Calculated properties

AlBN<sub>2</sub> (#115) by PET-OMAD-S (machine-learned potential) => E<sub>f</sub> -1.09 eV/atom
SiC (#187) by DFT (PBEsol) => E<sub>f</sub> 0.96 eV/atom [observed: SiC (β, cubic, F-43m): formation enthalpy -65.3 kJ/mol (298 K)]
VWSi<sub>4</sub> (#123) by DFT (LDA) (remark: doubtful: it includes the strain energy of another functional's geometry) => E<sub>f</sub> -0.49 eV/atom
NbWAl<sub>6</sub> (#65) by DFT (PBEsol) => E<sub>f</sub> -0.27 eV/atom
TiRu<sub>2</sub>Ga (#123) by DFT (PBE) => E<sub>f</sub> -0.59 eV/atom
CdZn<sub>2</sub>S<sub>3</sub> (#156) by DFT (PBEsol) => E<sub>f</sub> -0.72 eV/atom
YRu<sub>2</sub>Si<sub>2</sub> (#139) by DFT (PBEsol) => E<sub>f</sub> -0.93 eV/atom
Ti<sub>2</sub>VCN<sub>2</sub> (#107) by DFT (PBE) (remark: doubtful: it includes the strain energy of another functional's geometry) => E<sub>f</sub> -1.22 eV/atom
Ca<sub>3</sub>Tl<sub>2</sub>Cd (#164) by optB88-vdW => E<sub>f</sub> -0.48 eV/atom
HfSiS<sub>4</sub> (#141) by DFT (PBE) (remark: doubtful: it includes the strain energy of another functional's geometry) => E<sub>f</sub> -1.01 eV/atom
TiNbC (P3m1) by DFT (r2SCAN) => E<sub>f</sub> -0.67 eV/atom
TiWCo6 (P-6m2) by BLYP (remark: doubtful: it includes the strain energy of another functional's geometry) => E<sub>f</sub> -0.12 eV/atom
Al<sub>2</sub>NP (#156) by DFT (PBEsol) => E<sub>f</sub> -0.71 eV/atom
ε-TaN (#189) by DFT (r2SCAN) => E<sub>f</sub> -1.35 eV/atom [observed: TaN (hexagonal): formation enthalpy -251 kJ/mol, or -1.3 eV/atom (298 K)]
Sc<sub>4</sub>S<sub>3</sub>N (#221) by DFT (LDA) => E<sub>f</sub> -2.20 eV/atom
YScAlN<sub>3</sub> (#156) by DFT (PBEsol) => E<sub>f</sub> -1.63 eV/atom
TaWMoC<sub>2</sub> (#160) by PET-OMat-S (machine-learned potential) => E<sub>f</sub> -0.16 eV/atom
Na2HgO2 (I4/mmm) by DFT (PBEsol) => E<sub>f</sub> -1.11 eV/atom
VMoN (#109) by optB88-vdW => E<sub>f</sub> -0.72 eV/atom
maldonite (Au<sub>2</sub>Bi) by DFT (PBEsol) => E<sub>f</sub> -0.06 eV/atom
YP<sub>6</sub> (#221) by DFT (LDA) => E<sub>f</sub> 0.87 eV/atom
L12 AuAg3 (Pm-3m) by PET-OMAD-S (machine-learned potential) => E<sub>f</sub> -0.04 eV/atom
AgInSn (R3m) by DFT (PBEsol) => E<sub>f</sub> 0.05 eV/atom
Ti<sub>2</sub>CuIn (#139) by DFT (LDA) (remark: doubtful: it includes the strain energy of another functional's geometry) => E<sub>f</sub> -0.16 eV/atom
TaMoN<sub>2</sub> (#25) by DFT (PBEsol) => E<sub>f</sub> -0.92 eV/atom
CuZn2O3 (I4/mmm) by SevenNet-l3i5 (machine-learned potential) => E<sub>f</sub> -0.99 eV/atom
ZrIn<sub>3</sub>N<sub>4</sub> (#221) by DFT (PBEsol) => E<sub>f</sub> -0.25 eV/atom
L21 HfPd<sub>2</sub>Al by DFT (LDA) => E<sub>f</sub> -0.84 eV/atom
A15 Nb<sub>3</sub>Sn by rev-vdW-DF2 => E<sub>f</sub> -0.08 eV/atom [observed: NbSn0.3333 (alloy, Pm-3n): formation enthalpy -21.59 kJ/mol (298 K, Knudsen effusion mass spectrometry at high temperature)]
LaSnPb<sub>2</sub> (#123) by DFT (PBEsol) => E<sub>f</sub> -0.55 eV/atom
InYAl<sub>2</sub>N<sub>4</sub> (#82) by PET-MAD-S 1.6 (machine-learned potential) => E<sub>f</sub> -1.20 eV/atom
TiTaN (#156) by RPBE => E<sub>f</sub> -1.01 eV/atom